compound  symmetry  system  expt.  functional  remark  result
O2PdRa  Cmcm  Ra-site Sr (Sr_Ra), 25% Sr doping  -  r2SCAN+rVV10  -  calculated largest Eg near the Fermi energy 0.941 eV; calculated electronic gap between occupied and empty levels 0.941 eV
ordered GaP0.5Sb0.5  I-42d  P-site S (S_P), 1-in-10 replacement  -  HSE06  -  calculated largest Eg near the Fermi energy 1.358 eV; calculated electronic gap between occupied and empty levels 0.000 eV
RbSrSb  P4/nmm  -  -  HSE06  -  calculated largest Eg near the Fermi energy 1.821 eV; calculated electronic gap between occupied and empty levels 1.821 eV
ClI2Rh  -  I-site Te (Te_I) in a sheet, 1-in-16 replacement  -  HSE06  -  calculated largest Eg near the Fermi energy 1.648 eV; calculated electronic gap between occupied and empty levels 1.648 eV; net spin magnetisation per cell 1 Bohr magnetons; maximum site-projected spin moment 0.441 Bohr magnetons
Cd2Mg3Se6Zn  P3m1  -  -  HSE06  -  calculated largest Eg near the Fermi energy 2.174 eV; calculated electronic gap between occupied and empty levels 2.174 eV
Cd5S6Zn  R3  neutral S vacancy (V_S) (site 1 of 4), 24-atom host supercell  -  GW (G₀W₀@r2SCAN)  -  calculated largest Eg near the Fermi energy 2.617 eV; calculated electronic gap between occupied and empty levels 2.617 eV
Al2Ga5P4Sb3  Cm  -  -  B1WC  -  calculated largest Eg near the Fermi energy 0.371 eV; calculated electronic gap between occupied and empty levels 0.371 eV
BaGe2As2  P42mc  P substituting for As, 6.25% P  -  HSE06  -  calculated largest Eg near the Fermi energy 0.724 eV; calculated electronic gap between occupied and empty levels 0.724 eV
AgCs3F4  Immm  -  -  RS-DDH  -  calculated largest Eg near the Fermi energy 6.142 eV; calculated electronic gap between occupied and empty levels 6.142 eV
Ga7Te10  R32  Ga-site Al (Al_Ga) (site 1 of 3), 1-in-14 replacement  -  HSE06  -  calculated largest Eg near the Fermi energy 1.638 eV; calculated electronic gap between occupied and empty levels 1.638 eV
ordered Cd0.5Zn0.5Se0.875Te0.125  Pmm2  neutral Zn interstitial (Zn_i), 32-atom host supercell  -  HSE06  -  calculated largest Eg near the Fermi energy 0.918 eV; calculated electronic gap between occupied and empty levels 0.398 eV
Ba2BiO6Ta  R-3  Ba-site La (La_Ba), 1-in-8 replacement  Ba2BiO6Ta (R-3): band gap = 3.2 eV (film, 40 nm, optical absorption)  HSE06  -  calculated largest Eg near the Fermi energy 1.925 eV; calculated electronic gap between occupied and empty levels 1.322 eV; net spin magnetisation per cell 1 Bohr magnetons; maximum site-projected spin moment 0.321 Bohr magnetons
stannite Cu2S4SnZn  -  Cu-site P (P_Cu), 1-in-8 replacement  -  HSE06  -  calculated largest Eg near the Fermi energy 0.387 eV; calculated electronic gap between occupied and empty levels 0.387 eV
Al2Ga4InN7  Cm  neutral Ga antisite on the Al site (Ga_Al) (site 1 of 2), 42-atom host supercell  -  HSE06  -  calculated largest Eg near the Fermi energy 2.208 eV; calculated electronic gap between occupied and empty levels 2.208 eV
S2Se4Sn2Zr  P3m1  Sn-site Pb (Pb_Sn) (next to 3 S and 3 Se), 1-in-8 replacement  -  HSE06+D3(BJ)  doubtful  calculated largest Eg near the Fermi energy 0.511 eV
Cs2NiP2S6  P21/c  Rb substituting for Cs, 1 in 8  -  DSH  -  calculated largest Eg near the Fermi energy 4.733 eV; calculated electronic gap between occupied and empty levels 4.733 eV; net spin magnetisation per cell 8 Bohr magnetons; maximum site-projected spin moment 1.809 Bohr magnetons
Fr2TlTaO4  Imm2  -  -  HSE06  -  calculated largest Eg near the Fermi energy 4.799 eV; calculated electronic gap between occupied and empty levels 4.799 eV
GaHSiSr  P3m1  -  -  HSE06  -  calculated largest Eg near the Fermi energy 0.969 eV; calculated electronic gap between occupied and empty levels 0.969 eV
RbK4CuSb2  R-3m  neutral O interstitial, 32-atom cell  -  PBEsol  -  calculated largest Eg near the Fermi energy 0.868 eV; calculated electronic gap between occupied and empty levels 0.868 eV
Mg2Zn6S5Se3  P3m1  Cu substituting for Zn (site 3 of 6), 1 in 18  -  r2SCAN  -  calculated largest Eg near the Fermi energy 1.931 eV; calculated electronic gap between occupied and empty levels 0.000 eV
Rb3BAs2  C2/c  Ga substituting for B, 25% Ga  -  HSE06  -  calculated largest Eg near the Fermi energy 1.811 eV; calculated electronic gap between occupied and empty levels 1.811 eV
ordered Mg0.5Zn0.5Se  Cm  biaxially strained by +0.8% in the (10-10) plane ({211} in cubic notation)  -  LDA  -  calculated largest Eg near the Fermi energy 1.411 eV; calculated electronic gap between occupied and empty levels 1.411 eV
C6Si5Sn  R3  C-site P (P_C) (site 2 of 4), 1-in-24 replacement  -  SCAN  -  calculated largest Eg near the Fermi energy 2.571 eV; calculated electronic gap between occupied and empty levels 0.000 eV
double perovskite AlCa2NbO6  -  neutral Nb vacancy (V_Nb), 40-atom host supercell  -  RS-DDH  -  calculated largest Eg near the Fermi energy 2.347 eV; calculated electronic gap between occupied and empty levels 0.000 eV; net spin magnetisation per cell 5 Bohr magnetons; maximum site-projected spin moment 0.697 Bohr magnetons